According to GGA-PBEsol, the point defect Sc$_{\mathrm{Y}}$ in hexagonal Y$_2$PTe (P6$_3$/mmc, #194) (1-in-16 replacement) has a length of lattice vector a of 4.041 angstrom, a c of 13.99 angstrom, an average bond length at the dopant site (6 nearest neighbors) of 2.861 angstrom and a per-atom volume change ΔV/V$_0$ of -0.930 %. According to r2SCAN+D3(BJ), monoclinic ordered W$_{0.2}$Mo$_{0.8}$S$_{1.6}$Se$_{0.4}$ (Cm, #8) has a length of lattice vector a of 5.537 angstrom, a b-axis lattice constant of 3.197 angstrom and a c of 31.18 angstrom. At the r²SCAN level, tetragonal Rh$_5$TiSc$_2$B$_2$ (P4/mbm, #127) shows a length of lattice vector a of 9.268 angstrom and a c of 3.117 angstrom. When it is measured, a = 9.297, c = 3.089 Å (298 K). At the HSE06 level, the point defect Sb$_{\mathrm{P}}$ (site 2 of 2) in triclinic sodium calcium pyrophosphate (P$\bar{1}$, #2) (1-in-8 replacement) shows a length of lattice vector a of 5.453 angstrom, a b-axis lattice constant of 7.228 angstrom, a c of 8.960 angstrom, an average bond length at the dopant site (4 nearest neighbors) of 1.867 angstrom and a per-atom volume change ΔV/V$_0$ of 2.699 %. According to r²SCAN, P substituting for Ge in CaMgGe (Pnma) (1 in 8) has a length of lattice vector a of 7.411 angstrom, a b-axis lattice constant of 4.411 angstrom, a c of 8.405 angstrom, an average bond length at the dopant site (9 nearest neighbors) of 2.996 angstrom and a per-atom volume change ΔV/V$_0$ of -0.943 %. According to GGA-PBEsol, the point defect Ta$_{\mathrm{Zr}}$ (site 4 of 4) in trigonal ZrSiC$_2$ (P3m1, #156) (8.33% Ta-doped) has a length of lattice vector a of 3.297 angstrom, a c of 22.24 angstrom, an average bond length at the dopant site (4 nearest neighbors) of 2.043 angstrom and a per-atom volume change ΔV/V$_0$ of -0.603 %. According to r²SCAN, monoclinic AlHf$_4$Ge$_7$ (C2, #5) has a length of lattice vector a of 5.336 angstrom, a b-axis lattice constant of 5.336 angstrom and a c of 15.13 angstrom. At the r²SCAN level, trigonal Ni$_4$Hf$_3$Si$_2$ (P31m, #157) shows a length of lattice vector a of 6.272 angstrom and a c of 3.778 angstrom. According to HSE06, titania(B) (C2/m, #12) has a length of lattice vector a of 12.14 angstrom, a b-axis lattice constant of 3.724 angstrom and a c of 6.531 angstrom. In experiments on it, a = 12.179, b = 3.741, c = 6.525 Å (powder, diffraction, on the paper's own axes). At the r²SCAN level, orthorhombic Ga$_3$Fe$_{13}$ (Amm2, #38) shows a length of lattice vector a of 8.187 angstrom, a b-axis lattice constant of 5.709 angstrom and a c of 8.305 angstrom. At the HSE06 level, Tl2ZnSnS4 (C2) shows a length of lattice vector a of 9.634 angstrom, a b-axis lattice constant of 8.869 angstrom, a c of 7.044 angstrom, a D$_{calc}$ of 5.415 g/cc, an avg. NN distance r$_{NN}$ of 2.569 angstrom and a mean bond length at the Zn site for 2-fold coordination of 2.349 angstrom. According to r²SCAN, La8Ge5Sn (I-4) has a length of lattice vector a of 9.479 angstrom and a c of 9.467 angstrom. At the r²SCAN level, the point defect C$_{\mathrm{N}}$ (site 1 of 8) in trigonal Mo$_3$TiN$_4$ (P3m1, #156) (4.17% C-doped) shows a length of lattice vector a of 2.851 angstrom, a c of 22.52 angstrom, an average bond length at the dopant site (6 nearest neighbors) of 2.170 angstrom and a per-atom volume change ΔV/V$_0$ of 0.154 %. According to r²SCAN, tetragonal MnCu$_2$SiS$_4$ (I$\bar{4}$2m, #121) has a length of lattice vector a of 5.349 angstrom and a c of 10.26 angstrom. According to GGA-PBEsol, Ga substituting for Ca in CaAl2O4 (P21/m) (1 in 4) has a length of lattice vector a of 5.587 angstrom, a b-axis lattice constant of 3.753 angstrom, a c of 7.044 angstrom, an average bond length at the dopant site (7 nearest neighbors) of 2.477 angstrom and a per-atom volume change ΔV/V$_0$ of 0.310 %. At the r²SCAN level, monoclinic Zn$_3$AuIr$_2$ (C2/m, #12) shows a length of lattice vector a of 4.219 angstrom, a b-axis lattice constant of 12.73 angstrom and a c of 3.145 angstrom.